Computed values

[PET-OMat-S (machine-learned potential)] alpha-quartz GeO2, biaxial ε_∥ = +2%, (10-10) plane: volume per atom = 14.8 Å3/atom [experiment: unstrained GeO2 (P3121): volume 13.54 Å³/atom (298 K, diffraction)]
[DFT (PBEsol)] TiNbCAl (#160): enthalpy of formation = -0.64 eV/atom
[DFT (PBE)] Ba2SrTi3O9 (#25), -0.5% uniaxial deformation along [100]: calculated E_g^dir = 2.439 eV
[PW91] HfWSi4 (#38) (remark: doubtful: it includes the strain energy of another functional's geometry): enthalpy of formation = -0.17 eV/atom
[DFT (PBEsol)] PdNi6Cu2Sn3 (P-3m1), at 4.5 GPa: volume per atom = 12.8 Å3/atom
[SCAN] ordered Al2Te0.5Se0.5P (#42) (remark: doubtful: it includes the strain energy of another functional's geometry): enthalpy of formation = -0.15 eV/atom
[DFT (PBEsol)] CaGa2 (#191): D_calc = 4.633 g/cm^3, average nearest-neighbor distance ⟨d_NN⟩ = 2.726 angstrom, lattice parameter a = 4.318 angstrom, cell length c = 3.985 angstrom, mean bond length between the Ca site and its 12 nearest neighbours = 3.191 angstrom [experiment: a = 4.314, c = 4.314 Å (AlB2 type)]
[DFT (PBEsol)] diopside (CaMgSi2O6), biaxial ε_∥ = -1%, (001) plane: electron band mass = 0.43 m_0
[PET-OMAD-S (machine-learned potential)] Zn2AsBr (#160), +2.25% uniaxial deformation along [11-20] (remark: without LO-TO splitting): highest-frequency Γ mode without LO–TO splitting = 266 cm⁻¹
[MS2] ordered Ga0.2Sc0.6Al0.2N (#8): electron band mass = 0.39 m_0
[r2SCAN meta-GGA] WSnS4 (#156) (remark: doubtful: it includes the strain energy of another functional's geometry): enthalpy of formation = -0.47 eV/atom
[WC] Sr2PbZrO6 (#123), at 4.5 GPa: calculated E_g^dir = 1.474 eV
[GFN1-xTB (tight binding)] CoNi2Si6 (#164), under biaxial strain of -4.5% in the (0001) plane, other dimensions fixed: strain energy E_s = 52.77 meV atom⁻¹, average in-plane normal stress (+ tensile, − compressive) = -14.80 GPa
[revTPSS] ZrAl (P4/mmm), +0.8% uniaxial strain along [001]: volume per atom = 19.0 Å3/atom
[DFT (PBE)] Au6In4SnBi (C2/m), -3.6% biaxial strain in the (010) plane (remark: doubtful): strain energy E_s = 12.88 meV atom⁻¹
[DFT (PBE)] PtNiGa2 (P4/mmm), +2.4% biaxial strain in the (001) plane, other dimensions held: electronic DOS in a window of about ±0.2 eV centered on the Fermi energy = 0.469 states/eV per atom